| compound | space group | case | method | result | experimental value |
|---|---|---|---|---|---|
| Al5CoIrTa | Pmm2 | - | MACE-MPA-0 (machine-learned potential) | formation energy -0.41 eV/atom | - |
| Cu2O3Sr | Pmmn | - | DFT-PBEsol | longest distance from Cu to its first shell of neighbours 1.962 Å | - |
| Cu3Au-type HfIr3 | - | 2 GPa | hybrid DFT (HSE06) | bulk modulus 318 GPa | HfIr3 (Pm-3m): bulk modulus = 279 GPa (powder, high-pressure X-ray diffraction) |
| Hg3Mn3Se2Te4 | P3m1 | - | TASK | magnetic moment 1.25 μB/atom | - |